We ran PBE+D3(BJ) on ordered Bi2S1.5Te1.5 (C2/m, no. 12) (remark: doubtful: the result may have an error that comes from the set-up or the analysis) and found that its avg. 1NN shell distance (Bi site) is 2.932 Å. When Ta2O5 (Pmm2) is calculated with HSE06@PBE, the calculated band-gap energy is 3.85 eV. Measurements on Ta2O5 (phase not stated) find a band gap of 3.9 eV. We ran PBEsol on L12 Ag3Au (Pm-3m) and found that its atomic volume is 16.7 Å^3/atom. We ran TASK on the indium aluminum sulfide InAlS3 (Cm, no. 8) ([010] axis strained uniaxially by -1%) (remark: doubtful) and found that its harmonic mean of the directional hole effective masses is 0.833 m0. When copper aluminum oxide (P4mm, no. 99) is calculated with PBE (remark: without LO-TO splitting), the top zone-centre optical mode is 788 cm-1. Experiment gives CuAlO2 (rhombohedral delafossite, R-3m) a highest zone-centre phonon of 767.2 cm⁻¹ (Raman spectroscopy). When the titanium tin carbide TiSn2C3 (P3m1, no. 156) is calculated with PBE, the average DOS within approximately ±0.2 eV of the Fermi level is 0.503 states/eV per atom. When a nanosheet of SnHfSe2S2 (uniaxially strained in-plane by +1.6%, normal to a shortest lattice vector, remaining dimensions unchanged) is calculated with PBE, the elastic strain energy is 1.410 meV/atom and the uniaxial stress as force per unit width (positive for tension) is 0.684 N/m. We ran PBE on rock-salt titanium nitride ([001] axis strained uniaxially by +1.6%) and found that its average DOS within approximately ±0.2 eV of the Fermi level is 0.431 states/eV per atom, its mean carrier speed at the Fermi energy is 6.928 10⁵ m/s, its elastic strain energy is 4.029 meV/atom and its uniaxial stress (tension positive) is 8.029 GPa. We ran revPBE on epsilon-Ti2N (P42/mnm) and found that its average DOS within approximately ±0.2 eV of the Fermi level is 0.511 states/eV per atom. We ran PBE+D3(BJ) on WMoSe4 (Pmma) (+2% biaxial strain in the (100) plane) and found that its lowest q = 0 optical phonon frequency ν_opt (minus sign if imaginary) is 26.57 cm-1, its direction-averaged optical dielectric constant is 13.94 and its zero-frequency electronic refractive index (directional average) is 3.734. We ran r2SCAN on the hafnium niobium titanium oxide HfNbTi2O8 (Pmmm, no. 47) (+2% equibiaxial strain in (100)) and found that its largest single-site spin moment (m_max) is 0.410 Bohr magnetons. We ran PBEsol on the titanium molybdenum nitride TiMoN2 (P3m1, no. 156) and found that its ρ_calc is 6.116 g/cm³, its mean nearest-neighbour distance is 1.933 Å, its lattice parameter a is 3.057 Å, its unit-cell parameter c is 5.765 Å and its average distance from the Mo site to its 4 nearest neighbors is 2.050 Å. When ReNa2Cl6 (R-3) is calculated with optB86b-vdW (remark: not the ground state), the largest single-site spin moment (m_max) is 2.351 Bohr magnetons. When L10 ZnNi (P4/mmm, no. 123) ([110] axis strained uniaxially by +1%) is calculated with WC, the atomic volume is 11.6 Å^3/atom. In the lab, unstrained ZnNi (P4/mmm) shows a volume of 12.19 Å³/atom (diffraction). We ran rev-vdW-DF2 on WMoO6 (P21/m) (+3% biaxial strain in the (001) plane, other dimensions held) and found that its harmonic mean of the directional hole effective masses is 1.905 m0, its elastic strain energy is 19.65 meV/atom and its avg. in-plane stress (+ = tension) is 7.774 GPa. We ran Stillinger-Weber (force field) on ordered Zn0.25Cd0.75S (Pm, no. 6) (42% unlike-species pairs, P1 ordering) and found that its configurational energy (Cm ordering taken as zero) is -2.522 meV/atom. When trigonal Se (P3121) is calculated with r2SCAN+D3(BJ) (remark: doubtful), the lattice parameter a is 4.317 Å. In experiments on it, a = 4.364, c = 4.959 Å (hexagonal, 299 K, X-ray diffraction). When Hf2TiVO8 (Pm) (+0.75% biaxial strain in the (010) plane) is calculated with PBEsol, the largest single-site spin moment (m_max) is 0.916 Bohr magnetons, the elastic strain energy is 1.237 meV/atom and the avg. in-plane stress (+ = tension) is 1.624 GPa. When Tl-2201 (Tl-2201) (I4/mmm, no. 139) ([001] axis strained uniaxially by -0.5%) is calculated with PBEsol, the lattice parameter a is 3.838 Å, the unit-cell parameter c is 23.35 Å, the ρ_calc is 8.140 g/cm³, the mean nearest-neighbour distance is 2.116 Å, the shortest Cu–neighbor distance in the first coordination shell is 1.919 Å and the longest Cu bond length in the first coordination shell is 1.919 Å. In the lab, unstrained Tl2Ba2CuO6 (I4/mmm) shows a density of 8.06 g/cm³. In the lab, unstrained Tl2Ba2CuO6 (tetragonal Tl-2201, I4/mmm) shows a = 3.866, c = 23.239 Å (single crystal, 298 K, single-crystal x-ray diffraction). When ordered In0.5Al0.5N (P3m1, no. 156) is calculated with LAK, the calculated smallest valence-to-conduction band gap at the same k-point is 1.319 eV. As measured, In0.5Al0.5N (alloy, wurtzite, P63mc) has an optical gap of 2.56 eV (film, sputtered on sapphire, degenerate n-type 10^20-10^21 cm-3, Burstein-Moss shifted). We ran PBEsol on PbGe2WO8 (Cmm2, no. 35) and found that its atomic volume is 11.5 Å^3/atom. We ran PBEsol on HfSiO4 (I-4m2) and found that its enthalpy of formation is -3.03 eV per atom. In the lab, HfSiO4 (I41/amd) shows a formation enthalpy of -2050 kJ/mol (powder, 298 K, drop solution calorimetry). We ran rev-vdW-DF2 on VFe2Co (P4/mmm) (-0.75% uniaxial strain along [100]) (remark: doubtful) and found that its net magnetization is 1.05 Bohr magnetons per atom. When Ba2PbHfO6 (P4/mmm) is calculated with HSE06, the calculated smallest valence-to-conduction band gap at the same k-point is 3.011 eV.